Computed values

## WOCl3 (No. 113)
r2SCAN+U+rVV10 results
calculated band gap: 1.19 eV

## Ba2Sb2Te5 (No. 62)
r2SCAN results
calculated band gap: 0.51 eV

## BaGa2GeTe5 (No. 2)
r2SCAN results
calculated band gap: 0.00 eV

## Bi3SbTe6 (No. 166)
r2SCAN+rVV10 results
calculated band gap: 0.56 eV

## Cs3RbPb2SnSi (No. 9), start: r²SCAN
GW (G0W0@r2SCAN) results
calculated band gap: 1.62 eV

## In2SiSe5 (No. 7)
r2SCAN+rVV10 results
calculated band gap: 1.28 eV

## Mg3IrO6 (No. 148)
HSE06 results
calculated band gap: 1.94 eV

## BP (No. 205)
r2SCAN results
calculated band gap: 0.48 eV
measured: BP (F-43m): band gap 2.0 eV (300 K)